Calculated properties

Calculations on Ba2Sr2Be2(CN2)3N2 (space group P4/mbm) with an estimate of Ce³⁺'s light (PBEsol ΔSCF and a learned potential's force constants, scaled to measurement) yield an estimated energy of Ce³⁺'s 5d-4f emission of 2.24 eV.
With r²SCAN+rVV10, we obtain for Hg4Zn3BeSe8 (space group C2) a formation energy of -0.53 eV per atom.
Calculations on La12AgBiMg5Pt5O36 (space group P-1) with HSEsol yield a formation energy of -2.57 eV per atom.
Calculations on Al4Sb2Te3 (space group Imm2) with r²SCAN+rVV10 yield a volume of 30.9 Å³ per atom.
With r²SCAN, we obtain for Ca6Te2O13 (space group P1) a bulk modulus of 102 GPa.
With r²SCAN, we obtain for Sc3CdB4Sb2 (space group P-3m1) a net magnetic moment of 0.00 μB per atom.
Calculations on Ti2WOs3 (space group P-3m1) with r²SCAN yield a theoretical band gap of 0.00 eV.
With r²SCAN, we obtain for the (101) surface of Co2Rh (space group I4/mmm) a work function of 4.41 eV.